Computed values

Crystal	Space group	System	Method	Remark	Result	measured
hexagonal Mn4HgPb	No. 187	-	MACE-MPA-0 (machine-learned potential)	not the ground state	shear modulus (Hill average) 16.70 GPa; Young's modulus (Hill average) 46.40 GPa; elastic constant C11 100.5 GPa; elastic constant C12 91.14 GPa; elastic constant C13 25.04 GPa; elastic constant C33 146.7 GPa	-
hexagonal Er9W4Mn	No. 194	-	PBE	-	energy of formation 0.22 eV/atom	-
Y2TaNbO8	C2	-2.4% biaxial strain in the (010) plane	PBEsol	doubtful	mean electron mass 2.41 m_e	-
tetragonal V2MnCo	No. 123	-	PBEsol	-	net moment 0.39 μB/atom	-
fluorite CdF2	No. 225	+2% biaxial strain in the (111) plane	PBE	-	volume 14.0 Å³/atom	unstrained CdF2 (Fm-3m): volume 13.03 Å³/atom (diffraction)
L12 FePt3	-	-	optB88-vdW	not the ground state	density of states within about 0.2 eV of the Fermi level 1.101 states/eV per atom; mean Fermi velocity 3.080 10⁵ m/s; spin polarisation near the Fermi level -34.76 %; largest spin moment on one atom 3.277 μB	ordered moment 3.3 μB (Cu3Au type, for Fe, atomically ordered, neutron diffraction)
GeSe	-	free-standing 2D crystal	PBE	-	ionization energy 4.89 eV	-
IrSb3	Im-3	-	PET-OMat-S (machine-learned potential)	-	longitudinal speed of sound in a polycrystal 4.375 km/s; transverse speed of sound in a polycrystal 2.470 km/s; elastic Debye temperature 276.4 K	longitudinal speed of sound 4675 m/s (skutterudite, 298 K, ultrasonic), transverse speed of sound 2717 m/s, or 2.717 km/s (skutterudite, 298 K, ultrasonic), Debye temperature 303 K (skutterudite)
CsCl-type IrAl	-	-	LDA	without LO-TO splitting	top optical phonon 295 cm-1	-
Pb2CdI6	P3m1	-	LDA	without LO-TO splitting	top optical phonon 141 cm-1	-
trigonal PbTiNAs	No. 156	-	PBEsol	doubtful: it includes the strain energy of another functional's geometry	energy of formation -0.45 eV/atom	-
hexagonal CrSb	No. 194	started as wurtzite	r2SCAN	-	net moment 1.55 μB/atom	-
monoclinic WSnS3Te	No. 11	-	r2SCAN+rVV10	-	energy of formation -0.33 eV/atom	-
PbO	-	sheet, +1% biaxial strain in its plane	r2SCAN	-	electron affinity 1.83 eV	-
VBr3	-	sheet, +1% biaxial strain in its plane	LAK	-	ionization energy 6.29 eV	-
orthorhombic La3NiO6	No. 36	-	PBE+U	-	energy of formation -3.15 eV/atom	-
hexagonal SiC	No. 187	-	PBE	-	volume 11.1 Å³/atom	SiC (R3m): volume 10.36 Å³/atom (diffraction)
cubic K	No. 225	-	PBE	-	density 0.879 g/cm³; mean distance to the nearest neighbour 4.710 Å; lattice constant a 6.661 Å; shortest distance from K to another atom 4.710 Å	K (Im-3m): density 860 kg/m³ (at STP)
HfZn2Ga	P4/mmm	-	PBEsol	-	lattice constant a 3.936 Å; lattice constant c 4.059 Å; density 10.01 g/cm³; mean distance to the nearest neighbour 2.783 Å	-
rhombohedral Tl3SbTe3	No. 160	-	PBE	-	energy of formation -0.22 eV/atom	-
AuCd-type MoPt	-	-	MACE-MPA-0 (machine-learned potential)	-	volume 15.2 Å³/atom	-
2H-CuScO2	P63/mmc	-	PBE	doubtful	hole mass (harmonic mean over directions) 1.875 m_e	-
trigonal LiCrPBr	No. 156	+1.5% biaxial strain in the (0001) plane	SevenNet-l3i5 (machine-learned potential)	-	energy relative to the unstrained cell 2.718 meV/atom; mean in-plane stress, positive in tension 1.523 GPa	-
cubic AlCNi3	No. 221	-	MACE-MPA-0 (machine-learned potential)	-	lowest optical phonon at the zone centre (negative if imaginary) 54.40 cm⁻¹	-
tetragonal CrNbN2	No. 123	-	PBEsol	-	volume 9.7 Å³/atom	-
GaAlAsSb	R3m	+2% biaxial strain in the (0001) plane, other dimensions held	PBE	without LO-TO splitting	top optical phonon 303 cm-1	-
MnCo3O6	Cmmm	-	PBE+U	-	computed gap between filled and empty bands at the mesh's k-points, which can be wider than the band gap (0 if under 0.1 eV) 0.62 eV	-
LaCo3Si2	P6/mmm	-	PBEsol	doubtful	density of states within about 0.2 eV of the Fermi level 0.427 states/eV per atom	-
ReTe2	-	free-standing 2D crystal	PBEsol	-	work function 3.81 eV	-
hexagonal Mo4AlC3	No. 194	-1.5% uniaxial strain along [11-20]	PET-OMAD-S (machine-learned potential)	-	energy relative to the unstrained cell 1.776 meV/atom; uniaxial stress, positive in tension -3.175 GPa	-
cubic LaB6	No. 221	-	LDA	-	density of states within about 0.2 eV of the Fermi level 0.126 states/eV per atom; shear modulus (Hill average) 140.9 GPa; Young's modulus (Hill average) 338.3 GPa; elastic constant C11 506.4 GPa; elastic constant C12 29.15 GPa; elastic constant C44 97.61 GPa	Young's modulus 478.56 GPa (293 K), C11 453.3 GPa (single crystal, 300 K, sound velocity), C12 18.2 GPa (single crystal, 300 K, sound velocity), C44 90.1 GPa (single crystal, 300 K, sound velocity)
InAlO3	C2/m	-	HSE06@PBE	-	computed smallest direct gap 3.585 eV	-